First-principles data

AuO2F6 [P-1] was studied in rev-vdW-DF2 (remark: doubtful: two programs disagree under rev-vdW-DF2), where its V/N equals 13 Å³/atom. In the lab, AuO2F6 (P-1) shows a volume of 13.27 Å³/atom (diffraction).
trigonal Mg3Sb2 was studied in r²SCANh, where its computed band gap Eg equals 1.0 eV. Experimentally, it has a band gap of 0.8 eV.
monoclinic ZrW2TiSi4 [Pm, No. 6] (+1.5% (001) biaxial strain) was studied in DFT-PBE, where its distance from W to its farthest first-shell neighbor equals 2.701 Å and its (001) out-of-plane strain equals -1.457 %.
Sn3GeO8 [P3m1] was studied in rigid-ion Morse (force field), where its V/N equals 27 Å³/atom.
Within CHGNet 0.3.0 (machine-learned potential), rhombohedral Li3Ag3Sn2 [R3m, No. 160] (uniaxially strained by +1% along [1-100]) is found to have an E_strain of -1.388 meV atom⁻¹ and a uniaxial stress (tension positive) of -1.801 GPa.
tetragonal Mg2CdZnSe4 [P4/mmm, No. 123] (-2.25% (110) biaxial strain) was studied in SevenNet-0 (machine-learned potential), where its E_strain equals 8.087 meV atom⁻¹ and its half-trace of the in-plane stress tensor (compression negative) equals -2.721 GPa.
Within Stillinger-Weber (force field), wurtzite CdTe [P63mc] is found to have a Hill-averaged shear modulus GH of 19.94 GPa, a Young's modulus (Voigt–Reuss–Hill average) of 51.75 GPa, an elastic constant C11 of 70.56 GPa, an elastic constant C12 of 30.33 GPa, an elastic constant C13 of 26.96 GPa and an elastic constant C33 of 73.83 GPa. In the lab, CdTe (F-43m) shows a shear modulus of 14.2 GPa. In the lab, CdTe (zincblende, F-43m) shows a Young's modulus of 37 GPa.
tetragonal BaPd2Bi2 [P4/mmm, No. 123] was studied in PET-OMat-S (machine-learned potential) (remark: without LO-TO splitting), where its highest Γ-point phonon frequency equals 153 cm-1.
Within PET-OMAD-S (machine-learned potential), In2AsSb [P-4m2] (+2% biaxial strain in the (001) plane) is found to have a V/N of 32 Å³/atom.
Within DFT (r2SCAN), orthorhombic CuAgCr2Ti2S8 [Imm2, No. 44] (uniaxially strained by +1% along [100]) is found to have a highest spin moment of any atom of 2.999 μ_B, an E_strain of 0.553 meV atom⁻¹ and a uniaxial stress (tension positive) of 1.030 GPa.
cuprite (Cu2O) (+3% (111) biaxial strain, out-of-plane dimension fixed) was studied in PBE+D3(BJ) (remark: doubtful: it includes the strain energy of another functional's geometry), where its E_strain equals 22.08 meV atom⁻¹.
tetragonal ZrSi5N8 [I-4, No. 82] (+1.5% (001) biaxial strain) was studied in PET-OMAD-S (machine-learned potential), where its E_strain equals 3.899 meV atom⁻¹ and its half-trace of the in-plane stress tensor (compression negative) equals 4.017 GPa.
Within DFT (r2SCAN), CaFeSi2O6 [C2/c] (-2.25% uniaxial strain along [001], other dimensions held) is found to have a magnetic moment of 0.4 Bohr magnetons per atom.
Within DFT-PBE, orthorhombic CdZnSnO4 [Imma, No. 74] (+1.6% (010) biaxial strain) is found to have an E_strain of 3.967 meV atom⁻¹ and a half-trace of the in-plane stress tensor (compression negative) of 2.865 GPa.
Within rev-vdW-DF2, trigonal W4SSe7 [P3m1, No. 156] (+2% (0001) biaxial strain, out-of-plane dimension fixed) is found to have a computed band gap Eg of 0.5 eV.
Within SevenNet-l3i5+D3(BJ) (machine-learned potential), rhombohedral La2ScAlO6 [R-3, No. 148] is found to have a Hill-averaged shear modulus GH of 74.84 GPa, a Young's modulus (Voigt–Reuss–Hill average) of 196.1 GPa, an elastic constant C11 of 291.3 GPa, an elastic constant C12 of 142.2 GPa, an elastic constant C13 of 100.0 GPa and an elastic constant C33 of 286.4 GPa.